First-principles data

When Ga3AlIn2N6 in P31m, No. 157 is calculated with r2SCAN meta-GGA, the density is 6.090 g/cm³, the mean distance to the nearest neighbour is 1.949 Å, the lattice constant a is 5.699 Å, the lattice constant c is 5.330 Å, the mean distance from Al to its 4 nearest neighbours is 1.873 Å and the mean distance from In to its 4 nearest neighbours is 2.131 Å. We ran r2SCAN meta-GGA on Na2Pb7 in P-3m1, No. 164 and found that its density of states within about 0.4 eV of the Fermi level is 0.478 states/eV per atom. When a Sc-for-Mo substitution (Sc_Mo) (site 2 of 2) in NbWMo2S8 in P3m1, No. 156 (1-in-6 replacement) is calculated with GFN1-xTB (tight binding), the density of states within about 0.4 eV of the Fermi level is 0.478 states/eV per atom. We ran r2SCAN meta-GGA on ordered W0.25Mo0.75 in R-3m, No. 166 and found that its density of states within about 0.2 eV of the Fermi level is 0.521 states/eV per atom and its mean Fermi velocity is 7.839 10⁵ m/s. When a thin (001)-oriented layer of cobalt (~14 Å thick, outermost Co replaced by Ni) is calculated with DFT (PBEsol), the work function is 4.9 eV. We ran PET-OMAD-S+D3(BJ) (machine-learned potential) on cubic perovskite strontium stannate and found that its bulk modulus is 159 GPa. We ran rev-vdW-DF2 on orthorhombic chromium monoboride (001) (thickness t = 4.3 Å) (remark: doubtful: it includes the strain energy of another functional's geometry) and found that its surface energy is 4.2 J/m2. Measurements on bulk FeS (hexagonal troilite, P-62c) find a band gap of 0.04 eV. We ran DFT-LDA on a 2D sheet of iron(II) sulfide in P4/nmm, No. 129 (layer count 4) (remark: doubtful) and found that its calculated band gap is 0.0 eV. We ran DFT (PBEsol) on the (10-10) surface of ZrReSi in P-62m (6.0 Å film) and found that its mean distance to the nearest neighbour is 2.550 Å, its distance between the film's outermost nuclei is 4.581 Å and its shortest distance between two atoms is 2.406 Å. When ordered BiAl0.5Ga0.5O3 in R3, No. 146 is calculated with HSE06 hybrid DFT, the calculated band gap is 4.2 eV. When a neutral Zr-site vacancy (V_Zr) (site 2 of 2) in ordered ZrSi0.5Ge0.5O4 in I-4, No. 82 (24-atom supercell) is calculated with DFT (PBEsol), the mean outward shift of the defect site's first shell of neighbours is 0.202 Å and the largest shift of a host atom is 0.474 Å. When ordered WGe0.5Si1.5 in Cmmm, No. 65 is calculated with DFT (PBEsol), the density of states within about 0.4 eV of the Fermi level is 0.162 states/eV per atom. When orthorhombic perovskite sodium tantalate (001) in Pnma, No. 62 (thickness t = 10.9 Å) is calculated with DFT (PBEsol), the electron affinity is 3.4 eV. When a neutral Al-on-As antisite in Ga2AlAsSb2 in P3m1 (24-atom cell) is calculated with revPBE, the calculated gap between filled and empty levels is 0.000 eV. When HfZrTiN3 in Imm2, No. 44 is calculated with PET-MAD-S 1.6 (machine-learned potential), the volume is 11 Å³/atom. When ordered Y2Hf0.5Zr0.5O5 in Amm2, No. 38 is calculated with HSE06 hybrid DFT, the calculated widest gap near the Fermi level is 5.832 eV and the calculated gap between filled and empty levels is 5.832 eV. We ran DFT-LDA on ordered MgS0.25Se0.75 (11-20) in R3m, No. 160 (thickness t = 10.3 Å) and found that its electron affinity is 3.6 eV. We ran DFT-LDA on a P-for-Se substitution (P_Se) in a sheet of hafnium diselenide (3.12% P doping) (remark: doubtful) and found that its work function is 5.9 eV. We ran DFT (PBEsol) on ordered Sn0.25Si0.75 (11-20) in P3m1, No. 156 (H-passivated thin film, t = 6.0 Å) and found that its electron affinity is 3.1 eV. We ran PET-OMat-S (machine-learned potential) on In4Al4AsN7 in P3m1, No. 156 and found that its elastic constant C44 is 44.96 GPa, its highest zone-centre vibration of the computed cell is 766.7 cm⁻¹, its energy of mixing from InAlN2 and InAlAs2 in the P3m1 structure is 106.6 meV/atom, its Poisson's ratio (Hill average) is 0.307, its Vickers hardness (empirical estimate) is 8.321 GPa and its longitudinal speed of sound in a polycrystal is 6.135 km/s. When Hf2CO in R-3m, No. 166 is calculated with rev-vdW-DF2, the density of states within about 0.4 eV of the Fermi level is 0.277 states/eV per atom. When In substituting for Cd (site 3 of 6) in Cd6S3SeTe2 in P3m1 (1 in 18) is calculated with revPBE, the calculated gap between filled and empty levels is 0.000 eV. We ran r2SCAN meta-GGA on Al substituting for Mn in cubic perovskite KMnF3 in Pm-3m (1 in 8) (remark: doubtful: it includes the strain energy of another functional's geometry) and found that its substitution energy is 0.1 eV. We ran DFT (PBE) on Ga substituting for Cd (site 3 of 6) in Cd6Se5Te in P3m1 (1 in 18) (remark: doubtful: the moment doesn't fit the electron count, so bands are partly filled on this k-mesh) and found that its net spin moment of the cell is 0.556 μB and its largest spin moment on one atom is 0.081 μB.